DFT results

Crystal; Space group; lab value; Method; Remark; Result
ZrZnAl; Imma, #74; -; DFT-r2SCAN; the magnetic order is undecided; "highest magnetic moment on any atom 0.37 μ_B; magnetization 0.00 T; absolute value of the spin polarization at EF 0.0 %; FM stabilisation energy against the most favourable competing order -4 meV per magnetic atom"
nickel(III) oxide; Pbcn, #60; -; r2SCAN+U; -; "highest magnetic moment on any atom 1.17 μ_B; magnetization 0.53 T; absolute value of the spin polarization at EF 100 %; FM stabilisation energy against the most favourable competing order 38.5 meV per magnetic atom"
Nb3Co2Ni4Ga3; P-3m1; -; DFT-PBE; -; "highest magnetic moment on any atom 0.92 μ_B; magnetization 0.15 T; absolute value of the spin polarization at EF 10 %; FM stabilisation energy against the most favourable competing order 2 meV per magnetic atom"
GdMnRuH6; F-43m, #216; -; DFT-r2SCAN; -; "highest magnetic moment on any atom 6.98 μ_B; magnetization 0.43 T; absolute value of the spin polarization at EF 86 %; FM stabilisation energy against the most favourable competing order -44 meV per magnetic atom"
K2Sr2CuO2(CO3)2; Cmce, #64; -; DFT-r2SCAN; -; "highest magnetic moment on any atom 0.49 μ_B; magnetization 0.00 T; FM stabilisation energy against the most favourable competing order -53 meV per magnetic atom"
NiMo2O6; C2/m, #12; -; r2SCAN+U; -; "highest magnetic moment on any atom 1.64 μ_B; magnetization 0.00 T; FM stabilisation energy against the most favourable competing order -70 meV per magnetic atom"
Fe2O3; C2/m; Fe2O3 (α, corundum, R-3c): ordered moment 5 μB (for Fe, approximate, neutron diffraction); r2SCAN+U; -; highest magnetic moment on any atom 3.96 μ_B
RbCuRu2O6; Cmcm, #63; -; r2SCAN+rVV10; -; "highest magnetic moment on any atom 0.63 μ_B; magnetization 0.01 T; absolute value of the spin polarization at EF 34 %; FM stabilisation energy against the most favourable competing order -9 meV per magnetic atom"
FrMnF3; P6_3/mmc, #194; -; r2SCAN+U; -; "highest magnetic moment on any atom 4.28 μ_B; magnetization 0.00 T; FM stabilisation energy against the most favourable competing order -13 meV per magnetic atom"
TlVHBr2; Cmcm, #63; -; DFT-HSE06; -; "highest magnetic moment on any atom 1.89 μ_B; magnetization 0.00 T; FM stabilisation energy against the most favourable competing order -180 meV per magnetic atom"
lead iron tantalate; R3m, #160; Pb2FeTaO6 (alloy, R3m): ordered moment 3.08 μB (for Fe, 10 K, neutron powder diffraction); r2SCAN+U; -; "highest magnetic moment on any atom 3.97 μ_B; magnetization 0.00 T; FM stabilisation energy against the most favourable competing order -19 meV per magnetic atom"
NiPd; P4/nmm, #129; -; DFT-r2SCAN; -; "highest magnetic moment on any atom 0.91 μ_B; magnetization 0.47 T; absolute value of the spin polarization at EF 53 %; FM stabilisation energy against the most favourable competing order 9 meV per magnetic atom"